Calculated properties

Calculations on orthorhombic La-Mg-Pd compound LaMg<sub>2</sub>Pd in Cmcm, No. 63 (setting with a shortest and b longest) with r2SCAN yield a lattice constant a of 4.352 Å, a lattice constant b of 10.482 Å and a lattice constant c of 8.344 Å.
With PBEsol, we obtain for wurtzite-type GaN with boron substituted on 8.33% of the cation sites ((0001) film, ε<sub>xx</sub> = ε<sub>yy</sub> = +2%, single SQS cell (Ga<sub>44</sub>B<sub>4</sub>N<sub>48</sub>)) (remark: not checked against measurements) a lattice constant a of 3.192 Å and a lattice constant c of 5.053 Å.
With HSE06, we obtain for polar orthorhombic (Pca21) HfO2 with Yb on 12.5% of the cation sites and compensating vacancies on 3.12% of the O sites (stress-free, one quasi-random Hf28Yb4O62 cell) (remark: not checked against measurements) a lattice constant a of 5.250 Å, a lattice constant b of 5.066 Å and a lattice constant c of 5.115 Å.
Calculations on titanium-doped Hf<sub>0.5</sub>Zr<sub>0.5</sub>O<sub>2</sub> in the polar Pca2_1 phase, Ti on 3.12% of cation sites (0 GPa, Zr<sub>16</sub>Hf<sub>15</sub>TiO<sub>64</sub> quasirandom supercell, single configuration) with r2SCAN+rVV10 (remark: not checked against measurements) yield a lattice constant a of 5.247 Å, a lattice constant b of 5.029 Å and a lattice constant c of 5.057 Å.
With r2SCAN, we obtain for YAuSi in P63/mmc a lattice constant a of 4.248 Å and a lattice constant c of 7.945 Å.
With LDA, we obtain for ZB AlN containing 8.33% calcium and 8.33% silicon (cation basis) (0 GPa, Al<sub>40</sub>Ca<sub>4</sub>Si<sub>4</sub>N<sub>48</sub> quasirandom supercell, single configuration) (remark: not checked against measurements) a lattice constant a of 4.390 Å.
Calculations on wurtzite-type Al<sub>0.75</sub>Sc<sub>0.25</sub>N with lanthanum substituted on 16.7% of the cation sites (0 GPa, Al<sub>28</sub>Sc<sub>12</sub>La<sub>8</sub>N<sub>48</sub> quasirandom supercell, single configuration) with r2SCAN+rVV10 (remark: not checked against measurements) yield a lattice constant a of 3.364 Å and a lattice constant c of 5.207 Å.
With RPBE, we obtain for AuCu3-type YIn<sub>3</sub> a lattice constant a of 4.710 Å. When YIn3 (Pm-3m) is measured, a = 4.592 Å (experimental value quoted from Havinga et al. 1970).
Calculations on Lu-doped layered hexagonal AlN (33.3% of cation sites, layers held flat) (in-plane cell vectors of the wurtzite phase's (0001) plane scaled by +2% biaxial strain, one special quasi-random Al<sub>32</sub>Lu<sub>16</sub>N<sub>48</sub> cell) with PBEsol (remark: not checked against measurements) yield a lattice constant a of 3.383 Å and a lattice constant c of 4.557 Å.
Calculations on zinc-blende-type AlN alloyed with In at a cation fraction of 41.7% (0 GPa, Al<sub>28</sub>In<sub>20</sub>N<sub>48</sub> quasirandom supercell, single configuration) with r2SCAN (remark: not checked against measurements) yield a lattice constant a of 4.623 Å.
Calculations on zinc blende AlN with Ca on 12.5% of the cation sites and Ti on 12.5% of the cation sites (stress-free, one quasi-random Al36Ca6Ti6N48 cell) with r2SCAN (remark: not checked against measurements) yield a lattice constant a of 4.504 Å.
Calculations on ZB GaN containing 8.33% magnesium and 8.33% titanium (cation basis) (0 GPa, Ga<sub>40</sub>Mg<sub>4</sub>Ti<sub>4</sub>N<sub>48</sub> quasirandom supercell, single configuration) with LDA (remark: not checked against measurements) yield a lattice constant a of 4.480 Å.
With LDA, we obtain for perovskite-type CaZrO<sub>3</sub> (epitaxial (001) film, +1% in-plane biaxial strain, P21/m symmetry, axes a<sub>pc</sub> ≤ b<sub>pc</sub>) (remark: not checked against measurements) a lattice constant a of 3.994 Å, a lattice constant b of 3.994 Å, a lattice constant c of 3.932 Å, a volume per formula unit of 62.68 Å³, a mean bond angle at the anions that join octahedra of 144.4 degrees and a largest deviation of a cell angle from 90° of 2.1 degrees.
With r2SCAN+rVV10, we obtain for perovskite SrHfO<sub>3</sub> with 2 La substituting for Sr and 1 Sr vacancy per 8 formula units (configuration: lowest-energy found, stress: none, space group: Pm, axes: pseudocubic (a ≤ b ≤ c)) (remark: not checked against measurements) a lattice constant a of 4.057 Å, a lattice constant b of 4.057 Å, a lattice constant c of 4.084 Å, a volume per formula unit of 67.22 Å³, a mean bond angle at the anions that join octahedra of 156.8 degrees and a largest deviation of a cell angle from 90° of 0.3 degrees.
Calculations on BeO (wurtzite, P6_3mc) (σ<sub>ij</sub> = 0 for all components) with HSE06 yield a lattice constant a of 2.684 Å and a lattice constant c of 4.358 Å.
Calculations on polar orthorhombic (Pca21) ZrO<sub>2</sub> with Mn on 9.38% of the cation sites and compensating vacancies on 4.69% of the O sites (0 GPa, Zr<sub>29</sub>Mn<sub>3</sub>O<sub>61</sub> quasirandom supercell, single configuration) with HSE06 (remark: not checked against measurements; a more distorted form of the stress-free polar phase is lower) yield a lattice constant a of 5.224 Å, a lattice constant b of 5.084 Å and a lattice constant c of 5.094 Å.
Calculations on zinc- and titanium-codoped wurtzite AlN, with 8.33% and 8.33% of cation sites occupied, respectively ((0001) film, ε<sub>xx</sub> = ε<sub>yy</sub> = +3%, single SQS cell (Al<sub>40</sub>Zn<sub>4</sub>Ti<sub>4</sub>N<sub>48</sub>)) with r2SCAN (remark: not checked against measurements) yield a lattice constant a of 3.235 Å and a lattice constant c of 4.884 Å.
With PBEsol, we obtain for wurtzite Al<sub>0.75</sub>Sc<sub>0.25</sub>N with 12.5% Zn on the cation sublattice compensated by V_N on 4.17% of N sites (0 GPa, Al<sub>30</sub>Sc<sub>12</sub>Zn<sub>6</sub>N<sub>46</sub> quasirandom supercell, single configuration) (remark: not checked against measurements) a lattice constant a of 3.263 Å and a lattice constant c of 4.987 Å.
Calculations on (Mg, Ta) co-doped layered hexagonal AlN with 16.7% Mg and 8.33% Ta on the cation sites, layers held flat (in-plane cell vectors of the wurtzite phase's (0001) plane scaled by +1% biaxial strain, one special quasi-random Al<sub>36</sub>Mg<sub>8</sub>Ta<sub>4</sub>N<sub>48</sub> cell) with LDA (remark: not checked against measurements) yield a lattice constant a of 3.195 Å and a lattice constant c of 4.333 Å.
Calculations on magnesium- and tantalum-codoped wurtzite GaN, with 16.7% and 8.33% of cation sites occupied, respectively (0 GPa, Ga<sub>36</sub>Mg<sub>8</sub>Ta<sub>4</sub>N<sub>48</sub> quasirandom supercell, single configuration) with r2SCAN+rVV10 (remark: not checked against measurements) yield a lattice constant a of 3.232 Å and a lattice constant c of 5.204 Å.
Calculations on wurtzite Ga0.75Sc0.25N with Al on 8.33% of the cation sites (stress-free, one quasi-random Ga32Sc12Al4N48 cell) with r2SCAN yield a lattice constant a of 3.268 Å and a lattice constant c of 5.185 Å.
Calculations on titanium-doped HfO<sub>2</sub> in the polar Pca2_1 phase, Ti on 12.5% of cation sites ((111) film, ε<sub>xx</sub> = ε<sub>yy</sub> = +2%, single SQS cell (Hf<sub>28</sub>Ti<sub>4</sub>O<sub>64</sub>)) with r2SCAN+rVV10 (remark: not checked against measurements) yield a lattice constant a of 5.292 Å, a lattice constant b of 5.008 Å and a lattice constant c of 5.048 Å.
With r2SCAN, we obtain for orthorhombic titanium silicide TiSi in Pnma, No. 62 a lattice constant a of 6.513 Å, a lattice constant b of 3.634 Å and a lattice constant c of 4.994 Å.
With LDA, we obtain for La-doped layered hexagonal GaN (8.33% of cation sites, layers held flat) (0 GPa, Ga<sub>44</sub>La<sub>4</sub>N<sub>48</sub> quasirandom supercell, single configuration) (remark: not checked against measurements) a lattice constant a of 3.358 Å and a lattice constant c of 4.744 Å.
Calculations on orthorhombic tantalum rhodium phosphide TaRhP in Pnma, No. 62 (cell setting with b < a < c) with r2SCAN yield a lattice constant a of 6.310 Å, a lattice constant b of 3.735 Å and a lattice constant c of 7.164 Å.
Calculations on CsCl-type MgRh with RPBE yield a lattice constant a of 3.153 Å. In the lab, it shows a = 3.099 Å (X-ray powder diffraction).
Calculations on zinc-blende-type ZnO alloyed with Ca at a cation fraction of 25% (0 GPa, Zn<sub>36</sub>Ca<sub>12</sub>O<sub>48</sub> quasirandom supercell, single configuration) with LDA (remark: not checked against measurements) yield a lattice constant a of 4.628 Å.
Calculations on tetragonal ZrCuGeAs in P4/nmm, No. 129 with r2SCAN yield a lattice constant a of 3.711 Å and a lattice constant c of 9.668 Å. In the lab, it shows a = 3.716, c = 9.564 Å (single crystal, single-crystal X-ray diffraction).
Calculations on wurtzite-type GaN with boron substituted on 2.08% of the cation sites (0 GPa, Ga<sub>47</sub>BN<sub>48</sub> quasirandom supercell, single configuration) with PBEsol (remark: not checked against measurements) yield a lattice constant a of 3.169 Å and a lattice constant c of 5.165 Å.
With r2SCAN, we obtain for wurtzite GaN with Er on 8.33% of the cation sites (stress-free, one quasi-random Ga44Er4N48 cell) (remark: not checked against measurements) a lattice constant a of 3.235 Å and a lattice constant c of 5.221 Å.
Calculations on L10 PdZn with r2SCAN yield a lattice constant a of 2.884 Å and a lattice constant c of 3.349 Å. As measured, PdZn (P4/mmm) has a = 2.899, c = 3.346 Å (diffraction).
Calculations on BaRhGe3 in I4mm with r2SCAN yield a lattice constant a of 4.543 Å and a lattice constant c of 10.288 Å. Experiment gives BaRhGe3 (I4mm) a = 4.524, c = 10.274 Å.